Simulation summary

crystal; symmetry; case; functional; remark; average volume per atom [Å3/atom]; experiment
CHfN5W5; P3m1, no. 156; -; PBEsol; -; 10.6; -
rock-salt NbC; Fm-3m; -; SevenNet-l3i5 (machine-learned potential); -; 11.4; volume 11.16 Å³/atom (diffraction)
CeDyFe2Si2; P4mm, no. 99; -; PET-OMat-S (machine-learned potential); -; 17.8; -
AlGaIn2Sb4; Cm, no. 8; -; PBEsol; -; 31.8; -
cubic HfO3Pb; Pm-3m, no. 221; optimization started from an orthorhombic Pmmm cell; PBE; -; 14.5; HfO3Pb (Pbam): volume 13.97 Å³/atom (diffraction)
Ga2InN7Sc2Y2; Imm2, no. 44; (010) biaxial strain, ε = +1%; PBEsol; -; 12.0; -
KLaO6Ru2; P4/mmm, no. 123; -; MACE-MPA-0 (machine-learned potential); -; 12.8; -
B2 RhFe; Pm-3m; -; RPBE; -; 14.1; volume 13.41 Å³/atom (diffraction)
S2SeTeZn4; P3m1, no. 156; P3m1 chemical order, 40% hetero-pairs; PET-MAD-S 1.6+D3(BJ) (machine-learned potential); -; 22.1; -
BiNbO6Pb2; Amm2, no. 38; (010) biaxial strain, ε = -2%; RPBE; doubtful: it relaxed to a cell whose proportions differ from the given one's by over 8%; 19.0; -
Cu2S4SnZn; I-4, no. 82; (001) biaxial strain, ε = -2.4%; PBEsol; -; 19.1; unstrained Cu2S4SnZn (I-4): volume 20.02 Å³/atom (293 K, diffraction)
gamma-Co2O4Si; -; -; PBEsol; -; 9.4; Co2O4Si (Pnma): volume 10.56 Å³/atom (diffraction)
MoO6TiZn; Cm, no. 8; -; LDA; -; 11.2; -
ordered Nb0.5Ta0.5C; R3m, no. 160; -; PBE; -; 14.1; -
AlGeNbO8Si; I-4m2, no. 119; -; PBEsol; -; 10.1; -
HfNb2O9Pb3; Cmmm, no. 65; -; PBE; -; 13.9; -
CuFePt2; Pmmm, no. 47; under uniaxial strain of +2% in the [010] direction; PBEsol; -; 13.6; -
KO9Si3V; P-6c2, no. 188; -; PBE+U; -; 13.6; -
Hf3SnO8; P-4m2; -; MACE-MPA-0 (machine-learned potential); -; 11.4; -
InAuSb2; P-4m2; -; PBE; -; 33.6; -
AsGaSe2Te; R3m, no. 160; -; PBE+D3(BJ); -; 23.5; -
BiKTl2; Fm-3m, no. 225; -; PBEsol; -; 31.8; -
zinc-blende GeC; F-43m; -; PET-OMAD-S (machine-learned potential); -; 11.9; -
Ge5Si5Ta2W3; Cm, no. 8; under uniaxial strain of -2.4% in the [010] direction; PBEsol; -; 14.3; -